First-principles data

Q: What does r2SCAN+rVV10 give for CaZn2Sb2 (space group P-3m1) (at 300 K)?
A: The κ_lat is 3.3 W/mK, the isotopically pure κph is 3.3 W/mK, the polycrystalline lattice thermal conductivity (100 nm grain size) is 2.4 W/mK, the phononic thermal diffusivity is 2.1 mm²/s, the isochoric heat capacity Cv is 1.60 MJ/(m³ K) and the heat-capacity-weighted anharmonic phonon linewidth as a percentage of frequency is 2.9.
Experimentally, it has a thermal conductivity of 2.37 W/(m K) (295 K, less the electrons' part).

Task: estimate the r2SCAN+rVV10 result for orthorhombic Pt3Cs2S4 (space group Fmmm, #69) (T = 600 K).
Answer: κ_lat 1.6 W/mK, isotopically pure κph 1.6 W/mK, polycrystalline lattice thermal conductivity (100 nm grain size) 1.4 W/mK, phononic thermal diffusivity 1.0 mm²/s, isochoric heat capacity Cv 1.55 MJ/(m³ K) and heat-capacity-weighted anharmonic phonon linewidth as a percentage of frequency 2.7

Q: What does r²SCAN give for orthorhombic GdSr2O4 (space group Pbam, #55) (T = 600 K)?
A: The κ_lat is 2.7 W/mK, the isotopically pure κph is 2.7 W/mK, the polycrystalline lattice thermal conductivity (100 nm grain size) is 2.2 W/mK, the phononic thermal diffusivity is 1.1 mm²/s, the isochoric heat capacity Cv is 2.49 MJ/(m³ K) and the heat-capacity-weighted anharmonic phonon linewidth as a percentage of frequency is 5.0.

Q: What does r²SCAN give for monoclinic MnP4 (space group Cc, #9) (T = 300 K)?
A: The κ_lat is 44 W/mK, the isotopically pure κph is 44 W/mK, the polycrystalline lattice thermal conductivity (100 nm grain size) is 19 W/mK, the phononic thermal diffusivity is 19 mm²/s, the isochoric heat capacity Cv is 2.27 MJ/(m³ K) and the heat-capacity-weighted anharmonic phonon linewidth as a percentage of frequency is 0.18.